Computed values

At the r2SCAN+U level, orthorhombic yttrium chromate(VI) (No. 70) shows a shear modulus of 31 GPa and a Young's modulus of 82 GPa. According to r2SCAN, from the elastic constants, orthorhombic AgHg2BS4 (No. 31) has a longitudinal sound speed of a polycrystal of 3.85 km/s, a shear sound speed of a polycrystal of 1.83 km/s and a Debye temperature from the elastic constants of 221 K. According to HSE06+D3, Sr2Sn (Pnma) has a net moment of 0.0 μB per atom. At the r2SCAN+U with independent particles and r2SCAN+U's gap, where absorption reaches 1 per μm level, HfV2O6 (C2/m) (remark: by direct transitions alone, 0.13 eV above the indirect gap) shows a photon energy at which absorption reaches 1 per μm of 1.54 eV. According to r²SCAN, monoclinic Sc5SiTe5 (No. 12) has a volume of 27 Å³ per atom. At the r²SCAN level, quartz-type aluminum arsenate(01-12) shows an ionization potential of 8.2 eV. According to r2SCAN+U, Mn2TiO4 (Imma) has a bulk modulus of 153 GPa. At the HSE06+D3 level, rhombohedral Bi2TeS2 (No. 166) shows a volume of 27 Å³ per atom. According to the RPA on formation and cohesion (on r2SCAN's orbitals), cubic Cu7Ge (No. 225) has a formation energy by the RPA of -0.01 eV per atom and a cohesive energy by the RPA of 3.34 eV per atom. According to Meep, on r2SCAN+rVV10, orthorhombic SrZnSb2 (No. 62) has a wire-grid extinction ratio at 365 nm of 36.1 dB and a wire-grid transmittance at 365 nm of 64 %. According to r²SCAN, Mn3O2F4 (P42/mnm) has an energy of formation of -2.6 eV per atom. According to r²SCAN, monoclinic BiInS2 (No. 11) has a net moment of 0.0 μB per atom. According to r2SCAN+rVV10, the (411) surface of Pd8Ge (I4/mmm) has a surface energy of 1.9 J/m². At the r²SCAN level, monoclinic CoGeS(100) (No. 14) (no spin) shows a surface energy of 1.1 J/m². According to r2SCAN+U, monoclinic LiV4O10 (No. 4) has a theoretical band gap of 0.6 eV. At the r²SCAN level, orthorhombic bismuth vanadate shows a highest vibration at Γ, without the longitudinal shift of 897 cm⁻¹, a strongest Raman line between 120 and 400 cm⁻¹ of 356 cm⁻¹, a scattering efficiency of the strongest Raman line between 120 and 400 cm⁻¹ of 831.4 10⁻⁹ per cm and steradian, a share of the strongest Raman line between 120 and 400 cm⁻¹ in the spectrum's area of 14 % and a scattering efficiency of all the Raman lines between 120 and 400 cm⁻¹, longitudinal ones aside of 1930.8 10⁻⁹ per cm and steradian. In experiments on BiVO4 (C2/c), the highest zone-centre phonon is 831 cm⁻¹ (295 K, Raman scattering). At the r²SCAN level, SiC4N4H10 (C2/c) shows a density of 1.59 g/cm³, an energy above competing phases of 161 meV/atom and a cohesive energy of 4.31 eV/atom. According to Meep, on r2SCAN, CuAuTe3 (C2/c) has a wire-grid extinction ratio at 365 nm of 22.5 dB and a wire-grid transmittance at 365 nm of 66 %. At the r2SCAN+rVV10 level, the (0001) surface of InGeSe3 (R-3) shows an ionization potential of 6.1 eV. At the r2SCAN+rVV10 level, triclinic KSbSe2 (No. 2) shows a bulk modulus of 21 GPa. According to G0W0 with spin-orbit coupling, tetragonal Mg2GeSiN4 (No. 82) has a theoretical band gap of 5.4 eV. According to r²SCAN, Al5P3Se3 (Cm) (temperature: 300, grain: 20) has a lattice thermal conductivity in its best direction at 300 K by the Boltzmann equation in r2SCAN of 18.94 W/(m K), a mean lattice thermal conductivity with one isotope of each element at 300 K by the Boltzmann equation in r2SCAN of 18.16 W/(m K), a share of the heat-carrying phonons' scattering that is by four-phonon collisions at 300 K by the Boltzmann equation in r2SCAN of 5.1 %, a free path beyond which half of the heat is carried at 300 K by the Boltzmann equation in r2SCAN of 229.5 nm, a lattice thermal conductivity along a at 300 K by the Boltzmann equation in r2SCAN of 18.78 W/(m K) and a lattice thermal conductivity along b at 300 K by the Boltzmann equation in r2SCAN of 15.73 W/(m K). At the GGA-PBEsol level, hexagonal Sc10As3Te3 (No. 189) shows a bulk modulus of 87 GPa. According to r²SCAN, CaPd5Si (P4/mmm) has a plasma energy in r2SCAN of 4.08 eV, a resistivity at 300 K of a square wire 8 nm wide in r2SCAN of 21.8 μΩ cm, a phonon-limited resistivity at 77 K by Ziman's formula in r2SCAN of 1.27 μΩ cm, a Drude lifetime of the electrons at 300 K in r2SCAN of 37.9 fs, a rise of the phonon-limited resistivity with temperature at 300 K of 0.366 % per K and a ratio of the highest to the lowest resistivity by direction in r2SCAN of 1.00.